* TiMoN2 (P-3m1), P-3m1 order with 62% unlike pairs: PBEsol mean density of states in a window of roughly ±0.4 eV centred on E_F 0.377 states/eV per atom, energy per atom referenced to the Cc atomic arrangement -3.243 meV atom⁻¹
* monoclinic Ga3Al3As5Sb (Cm, monoclinic): r2SCAN conduction-band effective mass 0.12 mₑ
* ScFe5 (P6/mmm): PBE magnetization M 1.51 Bohr magnetons per atom
* monoclinic HfO2: MACE-MPA-0 (machine-learned potential) θ_D from the mean sound velocity 446.3 K [experiment: Debye temperature 484 K (polycrystal, from elastic constants, from sonic-resonance elastic moduli)]
* In2NP (P-4m2): SCAN V/N 20.2 Å^3/atom
* NiAs-type MnSb (P6_3/mmc, hexagonal), +2% (0001) biaxial strain: r2SCAN mean density of states in a window of roughly ±0.2 eV centred on E_F 0.391 states/eV per atom, spin polarisation near the Fermi level 5.97 %, maximum local spin moment 3.713 Bohr magnetons [experiment: unstrained MnSb (P63/mmc): ordered moment 3.3 μB (powder, for Mn, 293 K, form factor extrapolated to H = 0, neutron diffraction)]
* cubic TiN (Fm-3m, cubic), lattice fixed to that of InN: PBEsol mean density of states in a window of roughly ±0.2 eV centred on E_F 0.612 states/eV per atom, average band velocity magnitude at E_F 5.290 10⁵ m/s
* Mo2SeTe3, 2D form, -0.5% in-plane uniaxial strain perpendicular to the shortest lattice vector: r2SCAN (remark: doubtful) conduction band minimum below the vacuum level 3.56 eV